Calculations on Hf₃NbCN₃ in Pm-3m, cubic with OFR2 yield a density of states within about 0.2 eV of the Fermi level of 0.332 states/eV per atom.
Calculations on defect chalcopyrite CdAl₂Se₄ in I-4, tetragonal with evGW0@r2SCAN yield a computed band gap of 3.7 eV. When it is measured, the band gap is 3.08 eV (13 K, optical energy gap).
With PBE0, we obtain for ordered Sn₀.₅Ge₀.₂₅Si₀.₂₅O₂ in Imm2, orthorhombic a computed band gap of 4.3 eV.
Calculations on MgY2SiO6 in R-3 with r2SCAN meta-GGA yield a volume of 10 Å³/atom.
With HSE06 hybrid DFT, we obtain for intermetallic Mg₄IrCu in I422, tetragonal (at 2.5 GPa) a density of states within about 0.2 eV of the Fermi level of 0.140 states/eV per atom.
Calculations on rubidium zinc gallium bromide (RbZnGaBr₆) in P312, trigonal with DFT (PBEsol) yield an elastic constant C33 of 17.80 GPa, an elastic constant C44 of 5.77 GPa, a Poisson's ratio (Hill average) of 0.319, a longitudinal speed of sound in a polycrystal of 2.560 km/s, a transverse speed of sound in a polycrystal of 1.320 km/s and an elastic Debye temperature of 137.7 K.
Calculations on magnesium nickel silicide (MgNi₂Si₂) in I4/mmm, tetragonal with HSE06 hybrid DFT yield a computed band gap of 0.0 eV.
With BEEF-vdW, we obtain for InAl₂BSb₄ in Amm2, orthorhombic a volume of 29 Å³/atom.
Calculations on sodium mercury fluoride (Na₃HgF₆) in R3, rhombohedral (at 16 GPa) with vdW-DF-cx (remark: doubtful: the average over energy may be far from the value at the Fermi level itself, and can even change the other way) yield a density of states within about 0.2 eV of the Fermi level of 0.909 states/eV per atom.
With r2SCAN meta-GGA, we obtain for InAl₂PAs₂ in I-4m2, tetragonal (-3% uniaxial strain along [110]) a lattice constant a of 4.021 Å, a lattice constant c of 17.44 Å, a density of 4.121 g/cm³, a mean distance to the nearest neighbour of 2.451 Å, a shortest distance from In to its first shell of neighbours of 2.599 Å and a longest distance from In to its first shell of neighbours of 2.599 Å.
Calculations on FeB-type HfSi (+3.38% shear strain between [010] and [100]) with PET-MAD-S 1.6 (machine-learned potential) (remark: without LO-TO splitting) yield a highest zone-center phonon frequency of 423 cm-1.
Calculations on intermetallic MgPt₂Ga in P4/mmm, tetragonal with r2SCAN meta-GGA yield a computed band gap of 0.0 eV.